{"compound": "InGaPAs", "space_group": "P3m1", "system": "+1.6% biaxial strain in the (10-10) plane", "method": "r2SCANh", "calculated energy band gap [eV]": 0.73}
{"compound": "Ti₂GaN", "space_group": "R3̄m", "system": "at 5 GPa", "method": "r²SCAN", "remark": "without LO-TO splitting", "highest Γ-point phonon frequency [cm⁻¹]": 618}
{"compound": "Mg₄GeSe₄S", "space_group": "Cm", "method": "GGA-PBEsol", "bulk elastic modulus [GPa]": 67}
{"compound": "Na3EuBi2S6", "space_group": "C2/m", "method": "GGA-PBEsol", "average DOS within approximately ±0.4 eV of the Fermi level [states/eV per atom]": 0.773, "spin polarization near E_F [%]": 76.75, "largest on-site spin moment [Bohr magnetons]": 6.384}
{"compound": "Ge₄SnC₃", "space_group": "P3m1", "method": "DFT-LDA", "remark": "doubtful: it includes the strain energy of another functional's geometry", "ΔH_f [eV atom⁻¹]": 0.70}
{"compound": "ZnO", "system": "+0.8% biaxial strain in the (11-20) plane", "lab value": "unstrained ZnO (P63mc): volume = 11.90 Å³/atom (293 K, diffraction)", "method": "Tersoff (force field)", "V/N [Å³ per atom]": 11.9}
{"compound": "NaBaAs", "space_group": "F4̄3m", "system": "on the lattice of NaBaSb", "method": "MGGAC", "calculated direct band gap [eV]": 1.890}
{"compound": "ZrSnO₄", "space_group": "Cmmm", "method": "QSGW", "calculated energy band gap [eV]": 5.16}